Simulation summary

r²SCAN run on AgAlSnS4 (C2) finished: energy of formation = -0.66 eV per atom
rSCAN run on Ca2Nb2O7 (C2/m) (remark: doubtful: it includes the strain energy of another functional's geometry) finished: energy of formation = -3.10 eV per atom [measured: Ca2Nb2O7 (P21): formation enthalpy = -3346 kJ/mol (298.15 K)]
vdW-DF-cx run on Rb2Sn3Te5 (C2/m) finished: energy of formation = -0.57 eV per atom
vdW-DF3-opt1 run on InGaNSb (P3m1) (remark: doubtful: it includes the strain energy of another functional's geometry) finished: energy of formation = 0.01 eV per atom
mBEEF run on MgTiTe2 (P6_3/mmc) finished: energy of formation = -0.67 eV per atom
SCAN run on Li2WF6 (P312) (remark: doubtful: it includes the strain energy of another functional's geometry) finished: energy of formation = -2.71 eV per atom
SG4 run on Sn4Si7C (Pm) (remark: doubtful: it includes the strain energy of another functional's geometry) finished: energy of formation = 0.31 eV per atom
SevenNet-0 (machine-learned potential) run on HZn2PS5 (P-1) finished: energy of formation = -0.41 eV per atom
rSCAN run on Mo3NbAl2N2 (P3m1) (remark: doubtful: it includes the strain energy of another functional's geometry) finished: energy of formation = -0.41 eV per atom
HSE06 run on Zr4FeNiSb2 (Pm) finished: energy of formation = -0.47 eV per atom
PBEsol run on CrRh4NiAl2 (P4/mmm) finished: energy of formation = -0.50 eV per atom
BLYP run on Ba2Zn7Al (P-4m2) (remark: doubtful: it includes the strain energy of another functional's geometry) finished: energy of formation = -0.27 eV per atom